First-principles data

SevenNet-0+D3(BJ) (machine-learned potential) gives MoSeTe [No. 187] (-2.25% biaxial strain in the (0001) plane) an elastic strain energy of 13.32 meV/atom and a ⟨σ∥⟩ (tension positive) of -4.380 GPa.
PET-OMat-S (machine-learned potential) predicts that the Er-Y-Ag-Cd compound ErYAgCd [No. 216] has an average volume per atom of 24.9 Å3/atom.
vdW-DF-C09 predicts that sodium sulfide (NaS2) [No. 164] (remark: doubtful: it includes the strain energy of another functional's geometry) has an energy per atom referenced to the I-42d structure of 753.1 meV/atom.
HSE06@PBE predicts that Al6N5P [P-6m2] has a computed band-gap energy of 2.25 eV.
PBE predicts that NbMoCo6 [P-6m2] (-3.6% uniaxial strain along [11-20], other dimensions held) has a spin polarisation in the vicinity of the Fermi level of 11.69 %, an elastic strain energy of 22.66 meV/atom and a uniaxial stress σ (positive in tension) of -17.48 GPa.
PBEsol predicts that tin nitride (Sn3N4) [No. 159] has a formation enthalpy of 0.23 eV/atom.
HSE06@PBE gives cubic perovskite CsPbF3 a computed Eg^dir of 3.956 eV.
PBEsol predicts that ordered Hf0.5Ti0.5GeSi [No. 22] (-2.4% biaxial strain in the (001) plane) has an average volume per atom of 15.0 Å3/atom.
Experiment gives ZrI4 (phase not stated) a formation enthalpy of -115.1 kcal/mol (single crystal, 298.15 K). PBEsol predicts that ZrI4 [P2/c] (remark: doubtful: it includes the strain energy of another functional's geometry) has a formation enthalpy of -1.17 eV/atom.
vdW-DF-cx predicts that a sheet of tungsten zirconium sulfide (WZrS4) (on the lattice of WMoS4) has an electron work function of 5.87 eV.
r²SCAN+rVV10 predicts that SnZnS2 [Cm] has a hole effective mass (harmonic mean over directions) of 0.342 mₑ.
r²SCAN gives tantalum niobium phosphide (TaNb5P6) [No. 44] (+2.4% biaxial strain in the (010) plane) a DOS within ~0.4 eV of EF of 0.231 states/eV per atom.
PBE gives zinc-blende BP (+3% uniaxial strain along [111], other dimensions held) an elastic strain energy of 12.78 meV/atom and a uniaxial stress σ (positive in tension) of 11.27 GPa.
Measurements on unstrained Li2RhAl (F-43m) find a volume of 13.57 Å³/atom (diffraction). vdW-DF predicts that the Li-Rh-Al compound Li2RhAl [No. 216] (+3.6% uniaxial strain along [110]) has an average volume per atom of 14.4 Å3/atom.
MACE-MPA-0 (machine-learned potential) predicts that vanadium niobium tantalum oxide (VNb2TaO8) [No. 6] (+2.25% shear strain between [010] and [100]) has an elastic strain energy of 1.218 meV/atom and a shear stress τ of 1.434 GPa.
PET-OMat-S (machine-learned potential) predicts that 2H delafossite CuGaO2 has a min. optical phonon freq. at Γ (imag. as negative) of 44.70 cm^-1.